Computed values

Crystal; Space group; System; Functional; Remark; Result; lab value
GaSb; -; -1.2% biaxial strain in the (001) plane; GGA-PBEsol; doubtful: the gap is so narrow that the bands may be crossed or inverted; calculated energy band gap 0.05 eV; unstrained GaSb (zincblende, F-43m): band gap 0.73 eV (300 K)
Sc2C; R-3m; on the lattice of Y2C; LDA (VWN); -; "density of states within about 0.2 eV of the Fermi energy 1.322 states/eV per atom; mean Fermi velocity ⟨vF⟩ 1.859 10⁵ m/s"; -
HfTiSiGe; Cmm2; -; r²SCAN; -; "volumetric mass density 8.104 g cm⁻³; mean NN distance 2.614 Å; unit-cell parameter a 3.783 Å; unit-cell parameter b 4.725 Å; c-axis length 7.499 Å; average nearest-neighbor distance at the 12-coordinate Hf site 2.942 Å"; -
B2 TiRu; Pm-3m; -; PET-OMAD-S (machine-learned potential); -; "shear modulus (VRH average) 103.1 GPa; VRH Young's modulus 265.0 GPa; c11 396.4 GPa; c12 110.9 GPa; c44 82.68 GPa; Voigt-Reuss-Hill Poisson ratio ν_VRH 0.286"; -
cubic CdSe; F-43m; -; GGA-PBE; -; mean atomic volume 29.8 Å³ per atom; CdSe (P63mc): volume 28.05 Å³/atom (diffraction)
layered CoLiO2; R-3m; -; GW (G₀W₀@PBE); -; calculated energy band gap 2.05 eV; -
AlB2-type VB2; P6/mmm; -; r²SCAN; -; "lowest optical-branch frequency at the BZ center (negative for an imaginary mode) 479.5 cm⁻¹; phonon-induced electrical resistivity parallel to the basal plane at 300 K 9.316 μΩ·cm; c-axis ρe-ph at 300 K 6.522 μΩ·cm; total EPC strength λ 0.319; electron mean free path at 300 K 9.420 nm"; resistivity 16 μΩ cm (AlB2 type, 293 K)
maldonite (BiAu2); -; -; GGA-PBEsol; -; "volumetric mass density 15.98 g cm⁻³; mean NN distance 2.970 Å; unit-cell parameter a 7.943 Å; average nearest-neighbor distance at the 16-coordinate Bi site 3.330 Å"; density 15.891 g/cm³ (maldonite (Cu2Mg type), 298 K, X-ray diffraction), a = 7.958 Å (maldonite)